| compound | symmetry | system | experiment | functional | remark | result |
|---|---|---|---|---|---|---|
| Ca2Sn3As | Cm, monoclinic | - | - | HISS | - | D(E) averaged from about 0.4 eV below to about 0.4 eV above EF 0.307 states/eV per atom; mixing enthalpy with respect to Cmcm CaSn2 and Cmcm CaAs2 -6.392 meV/atom |
| HgBe3S2Se2 | Pmm2, orthorhombic | - | - | GW (G0W0@PBE) | - | calculated smallest direct gap 2.485 eV |
| ZrWAlC | P-3m1, trigonal | - | - | r2SCAN meta-GGA | - | D(E) averaged from about 0.2 eV below to about 0.2 eV above EF 0.327 states/eV per atom |
| TiS | P6_3/mmc, hexagonal | shear strain of +4.5% between the [11-20] and [1-100] directions | - | r2SCAN meta-GGA | - | softest optical mode frequency at q = 0 (negative if unstable) 237.8 cm^-1 |
| MgZnCd2Te4 | Cm, monoclinic | (010) plane strained biaxially by +3%, remaining dimensions unchanged | - | r2SCAN meta-GGA | doubtful | static k value 10.7 |
| Zn4SSeTe2 | Amm2, orthorhombic | - | - | GGA-PBEsol | - | transverse sound velocity vt of the polycrystalline aggregate 2.234 km/s; Debye temperature from elastic constants 257.0 K |
| SnGe4 | R3m, rhombohedral | uniaxial strain ∥ [0001]: +0.8% | - | GGA-PBEsol | without LO-TO splitting | highest optical phonon frequency at Γ 271 cm^-1 |
| ScInN2 | R3m | - | - | GW (G0W0@HSE06) | - | calculated electronic band gap 2.39 eV |
| B3P2Sb | P3m1, trigonal | - | - | r2SCAN meta-GGA | - | formation energy -0.06 eV per atom |
| Na2LiRhH6 | P-3m1, trigonal | under biaxial strain of -0.8% in the (0001) plane | - | GGA-PBEsol | without LO-TO splitting | highest optical phonon frequency at Γ 1895 cm^-1 |
| TaCr2 | Fd-3m | +1% uniaxial strain along [111] | unstrained TaCr2 (P63/mmc): volume 14.11 Å³/atom (diffraction) | GGA-PBEsol | - | volume 13.5 A^3/atom |
| Ti2Rh | I4/mmm, tetragonal | under biaxial strain of -1% in the (100) plane | - | r2SCAN meta-GGA | - | softest optical mode frequency at q = 0 (negative if unstable) 178.2 cm^-1 |